Task: estimate the LDA result for wurtzite ZnO [P63mc].
Answer: mean electron effective mass 0.15 electron masses
In the lab, it shows an electron mass of 0.27 m_e (hexagonal, 300 K).

Task: estimate the PW91 result for zinc-blende CdTe [F-43m] ((001) biaxial strain, ε = +1%).
Answer: mean electron effective mass 0.06 electron masses
Measurements on unstrained CdTe (F-43m) find an electron mass of 0.096 m_e.

Q: What does AM05 give for CuAu-type InGaP2?
A: The mean electron effective mass is 0.09 electron masses.
When InGaP2 (alloy, F-43m) is measured, the electron mass is 0.092 m_e (film, optically detected cyclotron resonance).

Q: What does GLLB-SC give for In2AlN3 [P-3m1] (-1.2% uniaxial deformation along [0001])?
A: The mean electron effective mass is 0.17 electron masses.

Q: What does vdW-DF2 give for NaNGeO [R3m]?
A: The mean electron effective mass is 0.32 electron masses.

Q: What does PBE give for rutile GeO2 (at p = 8 GPa)?
A: The mean electron effective mass is 0.23 electron masses.

Task: estimate the PBE result for cubic BAs [F-43m] (+1% biaxial strain in the (001) plane).
Answer: mean electron effective mass 0.30 electron masses

Task: estimate the r2SCAN+D4 result for CdAs2 [I4122].
Answer: mean electron effective mass 0.22 electron masses
As measured, CdAs2 (I4122) has an electron mass of 0.2 m_e.

Task: estimate the TASK result for half-Heusler TiPdGe.
Answer: mean electron effective mass 1.19 electron masses

Q: What does WC give for K2PdBr4 [P4/mmm]?
A: The mean electron effective mass is 0.78 electron masses.

Q: What does LDA give for 2H-LiNbS2?
A: The mean electron effective mass is 0.50 electron masses.

Task: estimate the LDA result for MgTe [Cmc2_1].
Answer: mean electron effective mass 0.17 electron masses

Q: What does revTPSS give for chalcopyrite ZnGeP2 [I-42d]?
A: The mean electron effective mass is 0.34 electron masses.

Q: What does PBE give for Rb4Br3F [Pm-3m]?
A: The mean electron effective mass is 0.42 electron masses.

Q: What does PBE give for K2PdC2 [P-3m1]?
A: The mean electron effective mass is 0.36 electron masses.

Task: estimate the PBEsol result for cubic CdF2 (at p = 6 GPa).
Answer: mean electron effective mass 0.37 electron masses
In the lab, CdF2 (Fm-3m) at ambient pressure shows an electron mass of 0.4 m_e.

Task: estimate the PBE result for cubic ZnSe ((001) biaxial strain, ε = +2.25%).
Answer: mean electron effective mass 0.10 electron masses
When unstrained ZnSe (F-43m) is measured, the electron mass is 0.14 m_e (298 K).

Q: What does GFN1-xTB (tight binding) give for B2NP [P3m1] (-1.5% biaxial strain in the (0001) plane)?
A: The mean electron effective mass is 0.98 electron masses.

Q: What does AM05 give for GaAl3N4 [I-42m] ((100) biaxial strain, ε = -4.5%) (remark: doubtful)?
A: The mean electron effective mass is 0.38 electron masses.

Q: What does PBE give for antifluorite K2Se?
A: The mean electron effective mass is 0.32 electron masses.

Q: What does PBEsol give for rock-salt CaSe (+1.5% uniaxial deformation along [001]) (remark: doubtful)?
A: The mean electron effective mass is 0.38 electron masses.

Q: What does LDA give for zinc-blende BP (+0.8% uniaxial deformation along [001])?
A: The mean electron effective mass is 0.31 electron masses.
As measured, unstrained BP (zincblende, F-43m) has an electron mass of 0.67 m_e (300 K).

Q: What does PBE give for NaNbO3 [R3c] (remark: doubtful)?
A: The mean electron effective mass is 1.03 electron masses.

Task: estimate the PBEsol result for rhombohedral Al4C3 [R-3m] (at 10 GPa).
Answer: mean electron effective mass 0.34 electron masses